Calculated properties

formula  symmetry  case  method  remark  result  observed
wolframite-type nickel(II) molybdate  -  (010) biaxial strain, ε = -2%  HSE06  not the ground state  average volume per atom 10.4 Å³ per atom  -
rubidium gold bromide Rb₂AuBr  R-3m, no. 166  cell parameters taken from Rb₂AuCl  revM11  -  calculated lowest direct bandgap 7.551 eV  -
barium vanadium fluoride BaVF₆  R-3m, no. 166  -  optB86b-vdW  -  maximum local spin moment 0.934 Bohr magnetons  -
BaCaZnBiAs  Cmc21  -  HISS  -  directionally averaged hole effective mass (harmonic mean) 0.264 m₀  -
barium iron lead oxide Ba₃Fe₂PbO₉  P-3m1, no. 164  -  LDA  not the ground state; doubtful: it includes the strain energy of another functional's geometry  E_form -2.18 eV/atom  -
In2Ga2AsP2Sb  P2  -  r²SCAN  -  unit-cell parameter a 5.877 Å; b-axis lattice constant 5.932 Å; c-axis length 5.890 Å; volumetric mass density 5.077 g cm⁻³; average nearest-neighbor distance ⟨d_NN⟩ 2.492 Å; β (conventional cell) 90.25 degrees  -
Sc₂O₂S (scandium oxysulphide)  Immm, no. 71  -  LDA  -  E_form -3.38 eV/atom  Sc2O2S (hexagonal, P63/mmc): formation enthalpy = -1828 kJ/mol, or -3.789 eV/atom (298 K)
Hf₂SSeTe₂  P3m1, no. 156  -  rVV10  -  K_0 32 GPa  -
MnS (manganous sulfide)  Cmc2₁, no. 36  -  MN15-L  -  maximum local spin moment 4.416 Bohr magnetons  MnS (α, Fm-3m): ordered moment = 5 μB (for Mn, 4.2 K)
Ga₂Se₃ (gallium sesquiselenide)  Cc, no. 9  cell parameters taken from Ga₂S₃  HSE06  -  calculated lowest direct bandgap 2.122 eV  unstrained Ga2Se3 (β, Cc): band gap = 1.98 eV (300 K, electrical)
La-Ir-Al compound LaIrAl₆  P4/mmm, no. 123  -  HSE06  -  D(E) averaged from about 0.2 eV below to about 0.2 eV above E_F 0.324 states/eV per atom  -
FeCu5Pt2  I4/mmm  -  r²SCAN+rVV10  not the ground state; doubtful: it includes the strain energy of another functional's geometry  E_form -0.13 eV/atom  -
r-boron nitride  -  uniaxial strain ∥ [11-20]: +1%  LDA  -  average volume per atom 8.6 Å³ per atom  unstrained BN (F-43m): volume = 5.91 Å³/atom (diffraction)
ordered Ge₀.₂₅Si₀.₇₅  P-4m2, no. 115  P = 3 GPa  PBEsol  -  unit-cell parameter a 3.849 Å; c-axis length 5.432 Å; volumetric mass density 3.238 g cm⁻³; average nearest-neighbor distance ⟨d_NN⟩ 2.346 Å; d_min(Si–first shell) 2.338 Å; longest Si bond length in the first coordination shell 2.373 Å  -
CuHgNaSe₄Sn  I-4, no. 82  -  r²SCAN  -  average volume per atom 27.4 Å³ per atom  -
lithium zinc scandium selenide LiZn₂ScSe₄  I-42m, no. 121  -  MACE-MPA-0 (machine-learned potential)  -  average volume per atom 25.0 Å³ per atom  -
NiAs-type magnesium selenide  -  under biaxial strain of +1.5% in the (0001) plane, other dimensions fixed  r²SCAN  -  calculated lowest direct bandgap 3.062 eV  unstrained MgSe (zinc blende, F-43m): band gap = 4.05 eV (300 K)
ZrTe2S6  C2/m  -2% biaxial strain in the (001) plane  PET-OMat-S+D3(BJ) (machine-learned potential)  -  lowest zone-center optical phonon frequency (negative if imaginary) 53.55 cm-1  -
calcium magnesium telluride CaMg₃Te₄  P-43m, no. 215  -  r²SCAN  -  directionally averaged lattice thermal conductivity κ_L at room temperature 4.706 W m⁻¹ K⁻¹; average κ_L at room temperature (isotopically pure) 4.832 W m⁻¹ K⁻¹  -
cesium magnesium rhodium chloride CsMgRhCl₆  P312, no. 149  -  LDA  -  average electronic part of the relative permittivity 3.186; isotropically averaged refractive index n(λ → ∞) 1.785; birefringence (n_e − n_o) -0.190  -
Na2H2SSe  Pm  -  rMGGAC  doubtful  directionally averaged hole effective mass (harmonic mean) 0.875 m₀  -
AlIn₂N₂P  P3m1, no. 156  -  r²SCAN  -  average volume per atom 16.8 Å³ per atom  -
barium scandium oxide Ba₂Sc₂O₅  P4/mmm, no. 123  P = 3 GPa  LDA  without LO-TO splitting  maximum zone-center phonon frequency (no LO-TO splitting) 789 cm-1  -
HfO₈SiZr₂  I-42m, no. 121  P = 20 GPa  r²SCAN  -  lowest zone-center optical phonon frequency (negative if imaginary) 143.5 cm-1; average electronic part of the relative permittivity 4.511; isotropically averaged refractive index n(λ → ∞) 2.124; birefringence (n_e − n_o) -0.063  -
rubidium strontium cadmium oxide Rb₂SrCd₂O₄  C2/m, no. 12  -  LDA  -  lowest zone-center optical phonon frequency (negative if imaginary) 74.86 cm-1  -
Ta2VMo  Fm-3m  -  PBEsol  -  D(E) averaged from about 0.2 eV below to about 0.2 eV above E_F 1.244 states/eV per atom; ⟨v_F⟩ 5.030 10⁵ m/s  -
Ca3SiO5  P-43m  -  PBEsol  doubtful  directionally averaged hole effective mass (harmonic mean) 2.276 m₀  -
potassium gold silver sulfide K₂AuAgS₂  C2/m, no. 12  -  EV93  -  average electronic part of the relative permittivity 4.118; isotropically averaged refractive index n(λ → ∞) 2.029  -
Sc-Zr-In compound Sc₂ZrIn  P4/mmm, no. 123  -  revTPSS  -  calculated bandgap 0.00 eV  -
cesium strontium indium iodide CsSrInI₆  P312, no. 149  -  r²SCAN  -  unit-cell parameter a 8.098 Å; c-axis length 8.456 Å; volumetric mass density 3.793 g cm⁻³; average nearest-neighbor distance ⟨d_NN⟩ 3.090 Å  -
V2TiMoS8  Pmm2  -  r²SCAN+D3(BJ)  without LO-TO splitting  maximum zone-center phonon frequency (no LO-TO splitting) 433 cm-1  -
Hf-Ta-Pt compound Hf₃TaPt₈  Immm, no. 71  -  r²SCAN  -  calculated bandgap 0.00 eV  -